FeCo<sub>3</sub>PdNi<sub>3</sub> (No. 115), -2.4% uniaxial deformation along [001] by PBEsol => volume 11 Å³/atom
CaCu<sub>2</sub>Si<sub>2</sub> (No. 139), under an applied pressure of 8 GPa by PBEsol => volume 15 Å³/atom; vs measured: CaCu2Si2 (I4/mmm) at ambient pressure: volume = 16.32 Å³/atom (diffraction)
ordered Ge<sub>0.75</sub>Si<sub>0.25</sub>O<sub>2</sub> (No. 65) by PBE => volume 9 Å³/atom
rocksalt ScN (No. 225), biaxially strained by +1.6% in the (001) plane by SCAN => volume 12 Å³/atom; vs measured: unstrained ScN (Fm-3m): volume = 11.46 Å³/atom (diffraction)
HgZnSTe (No. 160), under an applied pressure of 4 GPa by LDA => volume 24 Å³/atom
Ge<sub>2</sub>Ga<sub>2</sub>Se<sub>5</sub> (No. 164) by rev-vdW-DF2 => volume 22 Å³/atom
Sr<sub>2</sub>SnZrO<sub>6</sub> (No. 25), under an applied pressure of 4 GPa by rigid-ion Morse (force field) (remark: doubtful) => volume 14 Å³/atom
SnBi (No. 119), biaxially strained by +1.2% in the (100) plane by PBE => volume 32 Å³/atom
BaTiO<sub>2</sub>S (No. 123) by PBEsol+U => volume 16 Å³/atom
Ga<sub>2</sub>NBr (No. 187) by LDA => volume 20 Å³/atom
NiAl<sub>2</sub> (No. 139), biaxially strained by +1% in the (001) plane by RPBE => volume 14 Å³/atom
In2PSb (P-4m2) by PBE+D3 => volume 31 Å³/atom
ordered Ga<sub>0.5</sub>Al<sub>0.5</sub>As (No. 8), -1.5% uniaxial deformation along [100] by GFN1-xTB (tight binding) => volume 23 Å³/atom
LiNbF<sub>6</sub> (No. 148) by MACE-MPA-0 (machine-learned potential) (remark: doubtful) => volume 16 Å³/atom
3C-SiC, -2.4% uniaxial deformation along [001] by WC => volume 10 Å³/atom; vs measured: unstrained SiC (F-43m): volume = 10.35 Å³/atom (diffraction)
Nowotny–Juza LiZnP by PBE+D3 => volume 15 Å³/atom; vs measured: volume = 16.08 Å³/atom (diffraction)